{"compound": "Ni2AuCu", "space_group": "C2/m", "method": "DFT (PBEsol)", "a-axis length [angstrom]": 5.179, "b-axis length [angstrom]": 5.181, "c-axis lattice parameter [angstrom]": 3.659, "theoretical density [g/cc]": 12.78, "⟨dNN⟩ [angstrom]": 2.588, "mean bond length at the Cu site for 12-fold coordination [angstrom]": 2.589}
{"compound": "Ag3SbS2Se2", "space_group": "C2", "method": "r2SCAN meta-GGA", "a-axis length [angstrom]": 13.09, "b-axis length [angstrom]": 5.904, "c-axis lattice parameter [angstrom]": 5.965, "theoretical density [g/cc]": 5.380, "⟨dNN⟩ [angstrom]": 2.478, "cell angle beta (conventional cell) [degrees]": 116.7}
{"compound": "In6WO12", "space_group": "R-3", "system": "-1.2% uniaxial strain along [0001]", "method": "r2SCAN meta-GGA", "a-axis length [angstrom]": 9.556, "c-axis lattice parameter [angstrom]": 8.843, "theoretical density [g/cc]": 7.584, "⟨dNN⟩ [angstrom]": 2.022, "smallest first-neighbour distance of indium [angstrom]": 2.078, "maximum first-shell bond length around indium [angstrom]": 2.296, "expt.": "unstrained In6WO12 (rhombohedral, R-3): a = 9.48, c = 8.941 Å (powder, X-ray diffraction)"}
{"compound": "ordered Cs1.5Rb0.5Te", "space_group": "P-4m2", "system": "at 0.5 GPa", "method": "r2SCAN meta-GGA", "a-axis length [angstrom]": 6.188, "c-axis lattice parameter [angstrom]": 8.747, "theoretical density [g/cc]": 3.666, "⟨dNN⟩ [angstrom]": 3.778, "average nearest-neighbor distance at the 8-coordinate Te site [angstrom]": 3.789}
{"compound": "ordered Sc0.25Al0.75N", "space_group": "Pm", "system": "+1% biaxial strain in the (100) plane", "method": "r2SCAN meta-GGA", "a-axis length [angstrom]": 4.995, "b-axis length [angstrom]": 3.234, "c-axis lattice parameter [angstrom]": 5.667, "theoretical density [g/cc]": 3.300, "⟨dNN⟩ [angstrom]": 1.907, "smallest first-neighbour distance of nitrogen [angstrom]": 1.851}
{"compound": "ordered Al1.5Ga0.5SbBi", "space_group": "Fmm2", "system": "-1% uniaxial strain along [010]", "method": "HSE06 hybrid DFT", "a-axis length [angstrom]": 8.844, "b-axis length [angstrom]": 8.753, "c-axis lattice parameter [angstrom]": 12.58, "theoretical density [g/cc]": 5.541, "⟨dNN⟩ [angstrom]": 2.689, "smallest first-neighbour distance of aluminum [angstrom]": 2.676}
{"compound": "Li2Te", "space_group": "P4/nmm", "method": "HSE06 hybrid DFT", "a-axis length [angstrom]": 4.268, "c-axis lattice parameter [angstrom]": 6.973, "theoretical density [g/cc]": 3.700, "⟨dNN⟩ [angstrom]": 2.756, "expt.": "Li2Te (fluorite, Fm-3m): density = 3.39 g/cm³ (X-ray)"}
{"compound": "Si5C3", "space_group": "R3m", "system": "+2% uniaxial strain along [0001]", "method": "r2SCAN meta-GGA", "a-axis length [angstrom]": 3.156, "c-axis lattice parameter [angstrom]": 34.95, "theoretical density [g/cc]": 2.916, "⟨dNN⟩ [angstrom]": 1.899, "smallest first-neighbour distance of carbon [angstrom]": 1.650, "maximum first-shell bond length around carbon [angstrom]": 1.928}
{"compound": "Ga3AlAs2Sb2", "space_group": "P3m1", "method": "r2SCAN meta-GGA", "a-axis length [angstrom]": 4.164, "c-axis lattice parameter [angstrom]": 13.73, "theoretical density [g/cc]": 5.070, "⟨dNN⟩ [angstrom]": 2.525}
{"compound": "Eu4Sb2O", "space_group": "I4/mmm", "method": "DFT (PBEsol)", "a-axis length [angstrom]": 4.772, "c-axis lattice parameter [angstrom]": 16.52, "theoretical density [g/cc]": 7.660, "⟨dNN⟩ [angstrom]": 2.729, "expt.": "a = 4.919, c = 17.124 Å"}
{"compound": "TiNb5", "space_group": "Cmmm", "system": "at 2.5 GPa", "method": "r2SCAN meta-GGA", "a-axis length [angstrom]": 4.620, "b-axis length [angstrom]": 13.88, "c-axis lattice parameter [angstrom]": 3.289, "theoretical density [g/cc]": 8.067, "⟨dNN⟩ [angstrom]": 2.815, "smallest first-neighbour distance of titanium [angstrom]": 2.835}
{"compound": "CaYPS", "space_group": "R3m", "method": "r2SCAN meta-GGA", "a-axis length [angstrom]": 4.035, "c-axis lattice parameter [angstrom]": 19.90, "theoretical density [g/cc]": 3.410, "⟨dNN⟩ [angstrom]": 2.824}
{"compound": "ordered In0.4Al0.6P0.2As0.8", "space_group": "I-4m2", "system": "at 4 GPa", "method": "r2SCAN meta-GGA", "a-axis length [angstrom]": 4.034, "c-axis lattice parameter [angstrom]": 28.53, "theoretical density [g/cc]": 4.587, "⟨dNN⟩ [angstrom]": 2.439, "smallest first-neighbour distance of indium [angstrom]": 2.570, "maximum first-shell bond length around indium [angstrom]": 2.572}
{"compound": "ordered Cd0.75Zn0.25S0.5Te0.5", "space_group": "Pmm2", "method": "r2SCAN meta-GGA", "a-axis length [angstrom]": 4.299, "b-axis length [angstrom]": 4.351, "c-axis lattice parameter [angstrom]": 12.13, "theoretical density [g/cc]": 5.284, "⟨dNN⟩ [angstrom]": 2.601}
{"compound": "α-Li3BN2", "system": "at 5 GPa", "method": "DFT (PBEsol)", "a-axis length [angstrom]": 4.577, "c-axis lattice parameter [angstrom]": 4.945, "theoretical density [g/cc]": 1.912, "⟨dNN⟩ [angstrom]": 1.671, "smallest first-neighbour distance of boron [angstrom]": 1.339, "maximum first-shell bond length around boron [angstrom]": 1.339, "expt.": "Li3BN2 (P42/mnm) at ambient pressure: a = 4.644, c = 5.259 Å (diffraction); Li3BN2 (α, tetragonal, P42212) at ambient pressure: density = 1.747 g/cm³ (calculated from X-ray cell)"}
{"compound": "ZrSn3S7Se", "space_group": "P3m1", "method": "r2SCAN+D3(BJ)", "a-axis length [angstrom]": 3.684, "c-axis lattice parameter [angstrom]": 23.81, "theoretical density [g/cc]": 4.455, "⟨dNN⟩ [angstrom]": 2.582, "smallest first-neighbour distance of zirconium [angstrom]": 2.565, "maximum first-shell bond length around zirconium [angstrom]": 2.567}
{"compound": "NiCuAl2", "space_group": "P3m1", "method": "r2SCAN meta-GGA", "a-axis length [angstrom]": 2.732, "c-axis lattice parameter [angstrom]": 8.093, "theoretical density [g/cc]": 5.594, "⟨dNN⟩ [angstrom]": 2.466}
{"compound": "ordered Si0.125Ge0.875", "space_group": "P-4m2", "system": "-2% uniaxial strain along [110]", "method": "HSE06 hybrid DFT", "a-axis length [angstrom]": 3.971, "c-axis lattice parameter [angstrom]": 11.34, "theoretical density [g/cc]": 4.986, "⟨dNN⟩ [angstrom]": 2.434, "smallest first-neighbour distance of germanium [angstrom]": 2.412, "maximum first-shell bond length around germanium [angstrom]": 2.450}
{"compound": "ordered Cd0.25Hg0.75O", "space_group": "Pm", "system": "+1% biaxial strain in the (010) plane", "method": "r2SCAN+D3(BJ)", "a-axis length [angstrom]": 3.510, "b-axis length [angstrom]": 5.180, "c-axis lattice parameter [angstrom]": 6.909, "theoretical density [g/cc]": 10.47, "⟨dNN⟩ [angstrom]": 2.056, "smallest first-neighbour distance of oxygen [angstrom]": 2.019}
{"compound": "nitratine (NaNO3)", "space_group": "R-3c", "method": "DFT (PBEsol)", "a-axis length [angstrom]": 5.117, "c-axis lattice parameter [angstrom]": 16.55, "theoretical density [g/cc]": 2.257, "⟨dNN⟩ [angstrom]": 1.487, "expt.": "a = 5.07, c = 16.829 Å (nitratite), density = 2.2 g/cm³ (nitratine)"}
{"compound": "Cd2Fe3Si", "space_group": "R-3m", "system": "+0.8% biaxial strain in the (0001) plane", "method": "r2SCAN meta-GGA", "a-axis length [angstrom]": 5.223, "c-axis lattice parameter [angstrom]": 11.34, "theoretical density [g/cc]": 7.822, "⟨dNN⟩ [angstrom]": 2.544, "smallest first-neighbour distance of iron [angstrom]": 2.417, "maximum first-shell bond length around iron [angstrom]": 2.963}
{"compound": "Cs2KInCl6", "space_group": "R-3", "method": "r2SCAN meta-GGA", "a-axis length [angstrom]": 7.827, "c-axis lattice parameter [angstrom]": 18.68, "theoretical density [g/cc]": 3.180, "⟨dNN⟩ [angstrom]": 2.792}
{"compound": "Sb4O2S2TeSe", "space_group": "Cm", "system": "+2% uniaxial strain along [010]", "method": "r2SCAN+D3(BJ)", "a-axis length [angstrom]": 11.50, "b-axis length [angstrom]": 4.183, "c-axis lattice parameter [angstrom]": 10.31, "theoretical density [g/cc]": 5.428, "⟨dNN⟩ [angstrom]": 2.320, "smallest first-neighbour distance of sulfur [angstrom]": 2.423}
{"compound": "bromellite (BeO)", "system": "+2.4% uniaxial strain along [1-100]", "method": "r2SCAN meta-GGA", "a-axis length [angstrom]": 2.740, "c-axis lattice parameter [angstrom]": 4.361, "theoretical density [g/cc]": 2.974, "⟨dNN⟩ [angstrom]": 1.651, "smallest first-neighbour distance of oxygen [angstrom]": 1.651, "maximum first-shell bond length around oxygen [angstrom]": 1.669, "expt.": "unstrained BeO (P63mc): density = 3000 kg/m³ (300 K); unstrained BeO (bromellite (zincite type), P63mc): a = 2.698, c = 4.377 Å (299 K, X-ray diffraction)"}